Computed values

1. CaMn4O8 (C2/m): r2SCAN+U elastic stiffness constant C11 195 GPa, elastic stiffness constant C12 54.4 GPa, elastic stiffness constant C13 21.0 GPa, elastic stiffness constant C22 312 GPa, elastic stiffness constant C23 32.5 GPa, elastic stiffness constant C33 120 GPa
2. Ca₆Pd₅Cu (No. 71): r2SCAN Drude plasma frequency 4.44 eV, root-mean-square Fermi velocity 7.81 ×10⁵ m/s, ρ0 × λ 21.2 ×10⁻¹⁶ Ω m², minimum unscreened plasma frequency 4.35 eV, largest principal plasma frequency 4.50 eV, resistivity scaling figure of merit ρλ for the best axis 20.6 ×10⁻¹⁶ Ω m²
3. C6H14CuN4O12 (P-1): r2SCAN+rVV10 average volume per atom 8.6 Å3/atom [measured: volume = 9.05 Å³/atom (148 K, diffraction)]
4. Pt₃O₄ (No. 223): r2SCAN interband ε2 at 3 eV 6.3, interband ε2 at 5 eV 5.6
5. Cs₂HPO₃ (No. 62): r2SCAN per-atom electron population of the occupied O(2p) states 5.1, normalized first moment of the occupied O 2p projected density of states about the VBM -1.93 eV
6. AsS5F (P1): r2SCAN+rVV10 mean Bader charge on arsenic atoms 1.20 e, mean Bader charge on sulfur atoms -0.10 e, mean Bader charge on fluorine atoms -0.71 e
7. Ag₅SbSe₅ (No. 12): r2SCAN principal EFG component Vzz at the Sb site 4.84 ×10²¹ V/m², electric field gradient asymmetry η at the antimony nucleus 0.85, absolute value of the nuclear quadrupole coupling constant of antimony 63.6 MHz, Sb NQR frequency ν_NQR (highest line) 17.2 MHz
8. SrCa₃U₂N₆ (No. 12): HSE06 theoretical Eg (direct) 2.26 eV
9. Li₂Pt (No. 191): r2SCAN ⟨V_Bader⟩(Li) 3.3 Å3, ⟨V_Bader⟩(Pt) 33.3 Å3
10. Y₂Te₃ (No. 148): HSE06 theoretical VBM–CBM gap 1.60 eV
11. C10H24GaN3 (P-1): r2SCAN+rVV10 per-atom electron population of the occupied N(2p) states 3.4, normalized first moment of the occupied N 2p projected density of states about the VBM -4.35 eV, per-atom electron population of the occupied H(1s) states 0.7, normalized first moment of the occupied H 1s projected density of states about the VBM -5.37 eV, per-atom electron population of the occupied Ga(4s) states 0.9, normalized first moment of the occupied Ga 4s projected density of states about the VBM -5.49 eV
12. Sr2CoIrO6 (P-1): r2SCAN+U electron DOS effective mass 1.8 mₑ, CB effective density of states at room temperature 6.2e+19 cm⁻³, energy offset of the next same-spin conduction band 0.04 eV, effective mass (holes) 3.6 mₑ, density of states effective mass of holes 3.7 mₑ, Nv at room temperature 1.8e+20 cm⁻³
13. KCr(SO₄)₂ (No. 147): r2SCAN+U K0 30 GPa
14. Na₂BaNiH₈ (No. 164): r2SCAN hole effective mass in the ab plane 0.50 mₑ, hole eff. mass (c direction) 7.6 mₑ
15. LaFe₃(BO₃)₄ (No. 155): r2SCAN+U per-atom electron population of the occupied B(2p) states 1.0, normalized first moment of the occupied B 2p projected density of states about the VBM -4.77 eV, per-atom electron population of the occupied O(2p) states 5.0, normalized first moment of the occupied O 2p projected density of states about the VBM -3.17 eV
16. SrMg4Ga (Cmcm): r2SCAN mean Bader charge on strontium atoms 1.24 e, mean Bader charge on magnesium atoms 0.51 e, mean Bader charge on gallium atoms -3.27 e